{"formula": "CoNiCu", "sg": "Imm2", "case": "(010) facet, 9.0 Å film", "xc": "DFT-PBE", "theoretical E_gap [eV]": 0.0}
{"formula": "LaCuCoGe2", "sg": "I-4m2", "xc": "DFT-PBEsol", "theoretical E_gap [eV]": 0.0}
{"formula": "Mg2Ge3O8", "sg": "C2/m", "case": "(100) facet, 9.7 Å film", "xc": "DFT-r2SCAN", "theoretical E_gap [eV]": 4.0}
{"formula": "Ge3Si", "sg": "Pmn21", "xc": "DFT-PBE", "remark": "doubtful: the gap is so narrow that the bands may be crossed or inverted", "theoretical E_gap [eV]": 0.1}
{"formula": "HfPt2S6", "sg": "P-31m", "case": "2D slab, 1 layer", "xc": "HSE06@PBE", "theoretical E_gap [eV]": 2.4}
{"formula": "4H-ZnS", "case": "(11-20) facet, 9.5 Å film", "xc": "HSE06@PBE", "theoretical E_gap [eV]": 3.8, "measured": "bulk ZnS (4H, P63mc): band gap 3.85 eV"}
{"formula": "KNaH2SeS", "sg": "Pm", "xc": "PBE0+D3(BJ)", "theoretical E_gap [eV]": 4.4}
{"formula": "ordered Si0.75Ge0.25", "sg": "P-4m2", "xc": "SCAN", "theoretical E_gap [eV]": 0.6}
{"formula": "ordered Sn0.5Ge0.5Se", "sg": "Pmc21", "case": "2D slab, 1 layer", "xc": "HSE06@PBE", "theoretical E_gap [eV]": 1.5}
{"formula": "InSe", "sg": "Pnnm", "case": "(001) facet, 10.3 Å film", "xc": "DFT-PBEsol", "remark": "doubtful", "theoretical E_gap [eV]": 0.5, "measured": "bulk InSe (phase not stated): band gap 1.2 eV (approximate)"}
{"formula": "AgAuTe", "sg": "Cmcm", "case": "(100) facet, 8.8 Å film", "xc": "PBEsol+D3(BJ)", "theoretical E_gap [eV]": 0.6}
{"formula": "ordered Zr0.5Ti0.5O2", "sg": "P21/m", "xc": "PBE0", "theoretical E_gap [eV]": 5.2, "measured": "Zr0.5Ti0.5O2 (alloy, Pbcn): band gap 3.65 eV (diffuse reflectance at room temperature)"}
{"formula": "Sr", "case": "thin film exposing the (311) face, about 8 Å thick, with Pb for the outermost Sr", "xc": "DFT-HSE06", "remark": "doubtful: the step to a band edge, which was taken from another method's bands, may not hold here", "theoretical E_gap [eV]": 0.0}
{"formula": "In3GaAs2Sb2", "sg": "Cm", "xc": "DFT-PBEsol", "theoretical E_gap [eV]": 0.0}
{"formula": "antifluorite K2O", "xc": "r2SCAN+D3(BJ)-ATM", "theoretical E_gap [eV]": 2.3}
{"formula": "TiSiO4", "sg": "P321", "xc": "DFT-PBEsol", "theoretical E_gap [eV]": 3.6}
{"formula": "CuPt-ordered GaAlAs2", "sg": "R3m", "case": "(11-20) surface, 4.0 Å film", "xc": "DFT-PBE", "theoretical E_gap [eV]": 1.7}
{"formula": "ordered Mg0.25Cd0.25Zn0.5O", "sg": "Amm2", "case": "(010) facet, 4.0 Å film", "xc": "r2SCAN0+D4", "theoretical E_gap [eV]": 0.0}
{"formula": "ordered KBeAs0.5P0.5", "sg": "P-6m2", "case": "(11-20) facet, 7.6 Å film", "xc": "HSE06@PBE", "theoretical E_gap [eV]": 2.3}
{"formula": "zinc-blende InAs", "sg": "F-43m", "xc": "PBE0", "theoretical E_gap [eV]": 1.0, "measured": "band gap 0.35 eV (zincblende, 300 K)"}
{"formula": "BiSbSe3", "sg": "R3m", "case": "2D slab, 1 layer", "xc": "LDA (VWN)", "theoretical E_gap [eV]": 0.6}
{"formula": "MgO", "xc": "DFT-HSE06", "theoretical E_gap [eV]": 6.2, "measured": "band gap 7.8 eV"}
{"formula": "VInB2O6", "sg": "R-3", "xc": "SCAN", "theoretical E_gap [eV]": 1.3}
{"formula": "ordered AgIn0.5Ga0.5Te2", "sg": "I-4", "xc": "PW91", "theoretical E_gap [eV]": 0.2, "measured": "AgIn0.5Ga0.5Te2 (alloy, I-42d): band gap 1.12 eV (film, 295 K, optical absorption edge)"}
{"formula": "ordered Hf0.25Zr0.25Ti0.5O2", "sg": "I-4m2", "xc": "HSE03", "theoretical E_gap [eV]": 4.8}
{"formula": "Sb2Te3", "sg": "Pnma", "xc": "HSE06@PBE", "remark": "doubtful", "theoretical E_gap [eV]": 0.7, "measured": "Sb2Te3 (R-3m): band gap 0.3 eV (300 K)"}
{"formula": "Sn2GeSeTe2", "sg": "P3m1", "case": "(11-20) surface, 8.7 Å film", "xc": "WC", "theoretical E_gap [eV]": 0.8}
{"formula": "In3GaO6", "sg": "R3", "xc": "HSEsol", "theoretical E_gap [eV]": 2.9}
{"formula": "HfSiO4", "sg": "P-421m", "case": "(100) surface, 6.7 Å film", "xc": "DFT-PBEsol", "theoretical E_gap [eV]": 3.5, "measured": "bulk HfSiO4 (amorphous): band gap 6.0 eV"}
{"formula": "AgAl5", "sg": "C2/m", "case": "(100) facet, 21.0 Å film", "xc": "DFT-r2SCAN", "theoretical E_gap [eV]": 0.0}
{"formula": "AlP3O9", "sg": "Cc", "xc": "HSE06@PBE", "theoretical E_gap [eV]": 7.6}
{"formula": "HfCoNiSi2", "sg": "I-4m2", "case": "(100) facet, 7.5 Å film", "xc": "DFT-PBEsol", "theoretical E_gap [eV]": 0.0}